LiBePdBr5 [P21/m] by r2SCAN+rVV10 -> calculated band gap 0.76 eV
Zn3F7 [Cmmm] by GGA-PBEsol -> calculated band gap 0.00 eV
AlB2-type MgB2 by r²SCAN -> calculated band gap 0.00 eV; vs measured: band gap = 0 eV (a metal, no gap)
In2Te5(I) by HSE06 -> calculated band gap 1.35 eV
Ba2GeI6 [P-3] by HSE06 -> calculated band gap 2.97 eV
cubic perovskite TlMnCl3 [Pm-3m] by HSE06 -> calculated band gap 4.89 eV
MnCrO3 [P-1] by r2SCAN+U -> calculated band gap 1.28 eV
K3Sb7 [R3m] by r2SCAN+rVV10 -> calculated band gap 0.58 eV
GeIBr [Pnma] by HSE06 -> calculated band gap 3.05 eV
Zn2SiH2F6 [Cmce] by HSE06+D3 -> calculated band gap 5.96 eV
CsBrCl2 [Pnma] by evGW0 -> calculated band gap 5.89 eV
HgIBr [Cmc21] by HSE06+D3 -> calculated band gap 2.94 eV; vs measured: HgIBr (alloy, Cmc21): band gap = 2.7 eV (approximate absorption edge from UV-vis diffuse reflectance)
TiWB2O8 [I-4m2] by HSE06 -> calculated band gap 3.74 eV
Ti14OsSb [Pm-3m] by r²SCAN -> calculated band gap 0.00 eV
TiOsS [F-43m] by HSE06 -> calculated band gap 0.00 eV
Ca2CoTaO6 [C2/m], no spin by r2SCAN+U -> calculated band gap 2.44 eV